DFT results

Rh₁₃Cu₃ [Amm2] by DFT (r2SCAN) → volume 13.4 Å³ per atom
Sr₄Cu₂O₇ [Cmmm], (110) face by DFT (r2SCAN) → ionization potential 2.79 eV
double perovskite La₂FeCrO₆ [P2₁/c] by r²SCAN+U → energy of formation -3.02 eV per atom
Nb₈FeRh₂₃ [P4/mmm] by DFT (r2SCAN) → shear modulus 150 GPa, Young's modulus 378 GPa
Zr₃Co [P-3m1] by DFT (r2SCAN) → bulk modulus 97 GPa
beta′-AgZn [Pm-3m], (221) surface by DFT (r2SCAN) → surface energy 1.09 J/m²
Ga4V2O9 [C2/m], (100) surface, on: anion by r²SCAN+U → adsorption energy of H on an anion 0.47 eV
Mo₃N₂ [R-3m] by DFT (r2SCAN) → bulk modulus 340 GPa
Ca3MgO4 [Cmmm], interstitial Li by a hydrogen-like model (on r²SCAN's band mass) (remark: a hydrogen-like estimate) → defect's donor level, below the conduction-band bottom 0.03 eV, defect's deepest level, from the nearer band edge 0.03 eV
L12 ScAl₃ by DFT (r2SCAN) → mean energy of a set of vacancies 1.28 eV
Li₂TaNbO₆ [R3], Sc_Nb defect by r²SCAN, against HSE06's band edges → defect's donor level, below the conduction-band bottom 3.94 eV, defect's acceptor level, above the valence-band top 1.17 eV, defect's deepest level, from the nearer band edge 1.36 eV, peak of the defect's emission 2.35 eV, defect's classical barrier to capture 0.99 eV
La2UTe4 [I-42d] by r²SCAN+rVV10 (remark: the magnetic order is undecided) → largest atomic moment 2.93 μB, magnetisation 0.20 T, size of the spin polarisation at Fermi level 59 %, lead of parallel spins over the best other order 0.0 meV per magnetic atom
LaZn₃Si [I4mm], (101) face by DFT (r2SCAN) → surface energy 1.30 J/m²
wurtzite-derived orthorhombic ZnSnN₂ [Pna2₁] by DFT (r2SCAN) → shear modulus 70 GPa, Young's modulus 183 GPa
Hf₄CN [I4₁md] by DFT (r2SCAN) → energy of formation -1.04 eV per atom
chalcopyrite AgGaSe2 [I-42d] by HSE06 with spin-orbit coupling → theoretical band gap 1.34 eV [experiment: band gap = 1.79 eV (single crystal, 80 K, optical absorption edge)]
UNiZn [P-62m] by DFT (r2SCAN) → net moment 0.00 μB per atom
Ti₅Sn₂ [C2/m] by DFT (r2SCAN) → net moment 0.00 μB per atom
Co7NiSi16 [Fm-3m], interstitial Co by DFT (r2SCAN) → binding energy of one added Co atom 0.37 eV, volume that one added Co atom takes up 3.3 Å³, change of the cell's net moment with one Co atom added 0.00 μB
L10 TiIr by DFT (r2SCAN) → shear modulus 90 GPa, Young's modulus 242 GPa
C4P2F12 [P21/c], (100) surface by r²SCAN+rVV10 → surface energy 0.09 J/m²
Sr₄Pd₅Zn₃ [P-6m2], Bᵢ defect by DFT (r2SCAN) (remark: with one Pd atom pushed out of its site, with the framework broken) → binding energy of one added B atom -0.05 eV
CuCd₂AlTe₄ [I-42m] by r²SCAN+rVV10 → volume 30.6 Å³ per atom
CsI₅ [Cmcm] by r²SCAN+rVV10 → theoretical band gap 1.23 eV